DFT results

| Compound | Symmetry | Case | Method | Remark | Result | measured |
|---|---|---|---|---|---|---|
| lonsdaleite Si | - | +1% (11-20) biaxial strain | GW (G0W0@r2SCAN) | - | calculated energy gap 0.98 eV | unstrained Si (4-layer polytype, P63/mmc): band gap = 1.2 eV (optical transmission) |
| orthorhombic CdZn3S3Se | Pmm2, orthorhombic | - | WC | - | average volume per atom 21.2 Å³/atom | - |
| monoclinic Ca3In3S3ICl2 | Cm, monoclinic | - | DFT-LDA | - | average volume per atom 27.0 Å³/atom | - |
| NaCl-type CsI | - | - | PET-OMAD-S (machine-learned potential) | - | bulk modulus B 9 GPa | CsI (B2 (CsCl-type), Pm-3m): bulk modulus = 11.9 GPa |
| trigonal AlB5N6 | P3m1, trigonal | pressure: 10 GPa | r²SCAN | - | relative change in volume ΔV/V0 -2.770 % | - |
| cubic KTaO3 | Pm-3m, cubic | -1.5% (110) biaxial strain | GGA-PBEsol | - | average volume per atom 12.5 Å³/atom | unstrained KTaO3 (Pm-3m): volume = 12.69 Å³/atom (298 K, diffraction) |
| rhombohedral CsKSe | R-3m, rhombohedral | - | TPSSh | - | calculated energy gap 2.91 eV | - |
| Al3GaSiO8 | Cm | - | MACE-MPA-0 (machine-learned potential) | - | modulus of rigidity (Hill average) 97.05 GPa; E_Hill 247.1 GPa; maximum phonon frequency at Γ (simulation cell) 889.7 cm-1; mixing enthalpy with respect to C2/m Al4SiO8 and C2/m Ga4SiO8 10.54 meV/atom; Voigt-Reuss-Hill Poisson ratio ν_VRH 0.273; longitudinal wave velocity of the polycrystalline aggregate 8.962 km/s | - |
| Hf3TiIn | Imm2 | +2% uniaxial strain along [100] | HSE | - | calculated energy gap 0.00 eV | - |
| tetragonal RbK2ReO4 | I-4, tetragonal | +1.6% biaxial strain in (001), no Poisson relaxation | HSE | - | mean nearest-neighbour (NN) spacing 2.181 Å; minimum distance from Re to its nearest neighbors 1.811 Å; largest Re–ligand distance in the first coordination shell 1.811 Å | - |
| YRu2Ga2B | P4/mmm | - | vdW-DF3-opt1 | - | average volume per atom 15.4 Å³/atom | - |
| tetragonal MnFeZnAl3 | I4/mmm, tetragonal | lattice parameters set to MnFeAgAl3 values | GGA-PBEsol | - | mean nearest-neighbour (NN) spacing 2.539 Å; ⟨d⟩ from the Zn site to its 12 NNs 2.809 Å | - |
| orthorhombic NaC | Immm, orthorhombic | - | HSE | - | average volume per atom 17.8 Å³/atom | volume = 18.05 Å³/atom (diffraction) |
| rhombohedral Pb3SnSTe3 | R3m, rhombohedral | - | GGA-PBEsol | doubtful: the gap is so narrow that the bands may be inverted | hole effective mass mh* harmonically averaged over directions 0.092 m₀ | - |
| tetragonal Au3Zn | P4/mmm, tetragonal | - | r²SCAN | - | basal-plane ρλ 8.819 10⁻¹⁶ Ω m²; (ρλ)_c 9.595 10⁻¹⁶ Ω m² | - |
| La2ScGe2 | Immm | - | GGA-PBEsol | - | electronic density of states near the Fermi level (within about 0.2 eV) 0.955 states/eV per atom; modulus of rigidity (Hill average) 41.47 GPa; E_Hill 103.2 GPa; Drude plasma energy ħω_p averaged over directions 2.706 eV; mean ρ0 × λ over crystal directions 20.91 10⁻¹⁶ Ω m²; Voigt-Reuss-Hill Poisson ratio ν_VRH 0.245 | - |
| Ga2InNAs2 | Imm2 | - | vdW-DF3-opt2 | - | calculated energy gap 0.00 eV | - |
| NaBeP | P63/mmc | - | PBEsol on HSE06 bands + SOC | - | isotropic average of the electron mobility at T = 300 K 48.77 cm² V⁻¹ s⁻¹; basal-plane electron mobility at 300 K 53.34 cm² V⁻¹ s⁻¹; electron mobility μe in the c direction at 300 K 39.62 cm² V⁻¹ s⁻¹; isotropically averaged hole mobility (T = 300 K) 49.36 cm² V⁻¹ s⁻¹; hole mobility in the ab plane at 300 K 71.02 cm² V⁻¹ s⁻¹; μh along c at 300 K 6.050 cm² V⁻¹ s⁻¹ | - |
| hexagonal ScInSe2 | P63/mmc, hexagonal | +2% biaxial strain in (0001), no Poisson relaxation | PET-OMat-S (machine-learned potential) | - | ΔE vs. the undeformed cell 5.894 meV/atom; average in-plane stress (σxx + σyy)/2 (tensile > 0) 1.748 GPa | - |
| monoclinic Hg2Al3GaSe4 | Cm, monoclinic | - | mTASK | doubtful | hole effective mass mh* harmonically averaged over directions 1.526 m₀ | - |
| half-Heusler CuMgBi | F-43m, cubic | - | r²SCAN | without LO-TO splitting | highest phonon wavenumber at q = 0 (without LO–TO splitting) 190 cm-1 | - |
| rhombohedral MgZn3S2Te2 | R3m, rhombohedral | - | vdW-DF-cx | - | calculated energy gap 0.46 eV | - |
| trigonal SrMgRh2Ge2 | P-3m1, trigonal | - | DFT-LDA | - | electronic density of states near the Fermi level (within about 0.2 eV) 0.529 states/eV per atom | - |
| NbTi2C2N | Amm2 | - | GGA-PBEsol | - | softest optical mode frequency at q = 0 (negative if unstable) 63.69 cm-1 | - |
| orthorhombic In2Al2NAs3 | Amm2, orthorhombic | - | HSE | - | average volume per atom 21.7 Å³/atom | - |
| Ba3SrTa2O9 | P-3m1 | - | HSE | - | average volume per atom 15.6 Å³/atom | Ba3SrTa2O9 (P63/mmc): volume = 16.34 Å³/atom (diffraction) |
| Ta2Nb3N5 | P-6m2 | - | HSE | doubtful: it includes the strain energy of another functional's geometry | enthalpy of formation -1.29 eV atom⁻¹ | - |
| Ba2Ca2P2O | I4/mmm | - | r²SCAN | - | enthalpy of formation -1.91 eV atom⁻¹ | - |
| hexagonal Ta2N | P63/mmc, hexagonal | - | r²SCAN | - | calculated energy gap 0.00 eV | Ta2N (phase not stated): band gap = 0 eV (metallic, no gap) |
| 4H-SiC | - | shear strain of +4.5% between the [0001] and [1-100] directions | r²SCAN | - | softest optical mode frequency at q = 0 (negative if unstable) 198.3 cm-1 | - |
| tetragonal TaZrCrRu | P4mm, tetragonal | - | GGA-PBEsol | - | stiffness matrix element C12 133.8 GPa; stiffness matrix element C13 128.6 GPa; stiffness matrix element C33 359.2 GPa; stiffness matrix element C44 68.28 GPa; maximum local spin moment 0.574 Bohr magnetons; Voigt-Reuss-Hill Poisson ratio ν_VRH 0.317 | - |
| tetragonal Zr2MoCu | P4/mmm, tetragonal | - | GGA-PBEsol | - | stiffness matrix element C13 97.62 GPa; stiffness matrix element C33 184.2 GPa; stiffness matrix element C44 39.12 GPa; Voigt-Reuss-Hill Poisson ratio ν_VRH 0.357; longitudinal wave velocity of the polycrystalline aggregate 4.932 km/s; speed of sound (shear waves, polycrystal) 2.327 km/s | - |